Calculated properties

monoclinic Si3C2 (Cm)
functional: PBEsol
volume: 11.7 Å³ per atom

Cu2SnS3 (Imm2), at 6 GPa
functional: r2SCAN+SOC
volume: 18.7 Å³ per atom
experimental value: Cu2SnS3 (Cc) at ambient pressure: volume 20.11 Å³/atom (diffraction)

cubic intermetallic BaMg (Fd-3m)
functional: HISS+SOC
volume: 36.9 Å³ per atom

Na2YBiTeSe3 (Pm)
functional: LDA
electron effective mass: 0.21 electron masses

Ta2NbSi (Ama2), +0.5% biaxial strain in the (010) plane
functional: r2SCAN
density of states within about 0.2 eV of the Fermi level: 1.007 states/eV per atom
energy relative to the unstrained cell: 0.557 meV/atom
mean in-plane stress, positive in tension: 1.460 GPa

MgPtSn (F-43m)
functional: PBEsol
elastic Debye temperature: 237.6 K

Ga2AlBP4 (P3m1), -1.5% biaxial strain in the (10-10) plane
functional: PBEsol
remark: without LO-TO splitting
highest zone-center phonon: 706 cm⁻¹

rhombohedral Ga5N3As2 (R3m)
functional: MACE-MPA-0 (machine-learned potential)
lowest optical phonon at the zone centre (negative if imaginary): 38.28 cm⁻¹

monoclinic rubidium potassium gold antimonide RbKAuSb (P2_1/m), cell parameters taken from RbKAuAs
functional: r2SCAN
remark: without LO-TO splitting
highest zone-center phonon: 196 cm⁻¹

cubic tantalum metal (Im-3m)
functional: r2SCAN
density of states within about 0.2 eV of the Fermi level: 1.274 states/eV per atom
mean Fermi velocity: 6.148 10⁵ m/s
Drude plasma energy (mean over directions): 8.863 eV
resistivity times mean free path, ρλ (mean over directions): 4.341 10⁻¹⁶ Ω m²
experimental value: plasma energy 7.2 eV (295 K, Drude fit)

tetragonal indium aluminum gallium sulfide In2AlGaS4 (I-42m)
functional: rVV10
formation energy: -0.80 eV per atom

hexagonal tungsten molybdenum selenide WMo3Se8 (P-6m2), uniaxial strain ∥ [11-20]: -1.5%
functional: rVV10
remark: without LO-TO splitting
highest zone-center phonon: 332 cm⁻¹

tetragonal intermetallic TaNbCuNi (P4mm)
functional: AM05
density of states within about 0.2 eV of the Fermi level: 0.620 states/eV per atom
mean Fermi velocity: 3.133 10⁵ m/s

O (Cmcm)
functional: vdW-DF3-opt1
remark: without LO-TO splitting
highest zone-center phonon: 1534 cm⁻¹

rhombohedral rubidium hexafluorobromate(V) (R-3m)
functional: r2SCAN+D3(BJ)-ATM
formation energy: -1.63 eV per atom

tetragonal intermetallic NbRuRhAl (I-4m2)
functional: HSE06
remark: without LO-TO splitting
highest zone-center phonon: 316 cm⁻¹

RbLi2O3 (Imm2)
functional: r2SCAN
formation energy: -1.32 eV per atom

orthorhombic intermetallic Ni2TaAl3 (Cmmm)
functional: HSE06
lowest optical phonon at the zone centre (negative if imaginary): 103.2 cm⁻¹

trigonal intermetallic Li3LaBi2 (P-3m1)
functional: r2SCAN
volume: 24.6 Å³ per atom
experimental value: volume 24.06 Å³/atom (200 K, diffraction)

orthorhombic scandium aluminum nitride Sc6AlN7 (Immm), +1.6% biaxial strain parallel to (001), zero out-of-plane strain
functional: HSE06
lowest optical phonon at the zone centre (negative if imaginary): -157.2 cm⁻¹

tetragonal cesium tantalum oxide Cs3TaO8 (I-42m)
functional: PBEsol
density: 5.266 g/cm³
mean distance to the nearest neighbour: 1.902 Å
lattice constant a: 7.378 Å
lattice constant c: 8.200 Å
mean distance from the Cs site to its first shell of neighbours: 3.184 Å
experimental value: a = 7.38, c = 8.36 Å (K3CrO8 type)

hexagonal intermetallic AuCd5 (P-62m)
functional: PBEsol
elastic constant C33: 111.2 GPa
elastic constant C44: 41.19 GPa
Drude plasma energy (mean over directions): 7.121 eV
Drude plasma energy (in the basal plane): 6.711 eV
Drude plasma energy (along c): 7.878 eV
resistivity times mean free path, ρλ (mean over directions): 13.58 10⁻¹⁶ Ω m²

orthorhombic intermetallic NiAg5 (Cmmm)
functional: r2SCAN+SOC
density of states within about 0.2 eV of the Fermi level: 0.363 states/eV per atom

rhombohedral calcium nickel fluoride CaNiF6 (R-3), uniaxial strain ∥ [1-100]: +3%
functional: LDA
volume: 11.2 Å³ per atom